Bulk modulus: theory against experiment

### gray tin (Sn)
| source | value | notes |
|---|---|---|
| DFT-LDA | 45.66 GPa | calculated |
| GGA-PBEsol | 41.94 GPa | calculated |
| PBE0 | 45 GPa | calculated |
| experiment | 43 GPa | diamond cubic (alpha) |

### Nb2SnC MAX phase
| source | value | notes |
|---|---|---|
| GGA-PBE | 162 GPa | calculated |
| r²SCAN | 171 GPa | calculated |
| PBE0 | 185 GPa | calculated |
| experiment | 180 GPa | 211 MAX phase, hexagonal, powder, 300 K, high-pressure synchrotron XRD in DAC |

### beta-GaS (P63/mmc)
| source | value | notes |
|---|---|---|
| r²SCAN | 24.4 GPa | calculated |
| GGA-PBEsol | 21.8 GPa | calculated |
| DFT-LDA | 37.67 GPa | calculated |
| experiment | 37 GPa | - |

### TbVO4 (I41/a)
| source | value | notes |
|---|---|---|
| r²SCAN | 159 GPa | calculated |
| experiment | 163 GPa | powder, high-pressure XRD in neon |

### rock-salt MgO
| source | value | notes |
|---|---|---|
| r²SCAN | 167 GPa | calculated |
| GGA-PBEsol | 161.1 GPa | calculated |
| HSE | 167 GPa | calculated |
| experiment | 160 GPa | cubic |
| experiment | 161.6 GPa | rocksalt, single crystal, ultrasonic resonance |

### sylvanite (AgAuTe4)
| source | value | notes |
|---|---|---|
| HSE | 28.6 GPa | calculated |
| DFT-LDA | 41.3 GPa | calculated |
| GGA-PBE | 27.4 GPa | calculated |
| experiment | 41.1 GPa | low-pressure monoclinic P2/c, single crystal, 300 K, high-pressure XRD |

### InSe (C2/m)
| source | value | notes |
|---|---|---|
| PET-MAD-S 1.6+D3(BJ) (machine-learned potential) | 28.14 GPa | calculated |
| r2SCAN+D3(BJ) | 27.17 GPa | calculated |
| r2SCAN+rVV10 | 25.5 GPa | calculated |
| experiment | 44 GPa | equation-of-state fit |

### rock-salt RbBr (Fm-3m)
| source | value | notes |
|---|---|---|
| GGA-PBE | 11.89 GPa | calculated |
| GGA-PBEsol | 13.93 GPa | calculated |
| r²SCAN | 14 GPa | calculated |
| experiment | 13 GPa | rocksalt, 293 K |
| experiment | 13.24 GPa | NaCl structure, ultrasonic |
| experiment | 13.7 GPa | 295 K, average of room-temperature measurements in Landolt-Börnstein |